DFT results

DFT (LDA) run on zinc-blende AlN finished: energy of formation = -1.9 eV per atom [experiment: AlN (P63mc): formation enthalpy = -318 kJ/mol (298 K, Kubaschewski thermochemical tables)]
DFT-PBEsol run on orthorhombic RuSnS₄ in Cmmm, #65 finished: energy of formation = -0.2 eV per atom
SevenNet-0 (machine-learned potential) run on monoclinic Sr₂SeSO₂ in Cc, #9 finished: energy of formation = -1.7 eV per atom
DFT-PBEsol run on wurtz-stannite Cu₂ZnSiS₄ finished: energy of formation = -0.6 eV per atom
DFT-PBE run on NiCd2Al in Pm (remark: doubtful: it includes the strain energy of another functional's geometry) finished: energy of formation = -0.1 eV per atom
DFT-PBEsol run on orthorhombic VWC₂ in Pmm2, #25 (remark: doubtful: it includes the strain energy of another functional's geometry) finished: energy of formation = -0.2 eV per atom
MACE-MPA-0 (machine-learned potential) run on trigonal PbSi₄C₃Ge₂ in P3m1, #156 finished: energy of formation = 0.1 eV per atom
PET-OMat-S (machine-learned potential) run on trigonal ZrSi₃C₂Ge₂ in P3m1, #156 finished: energy of formation = 0.2 eV per atom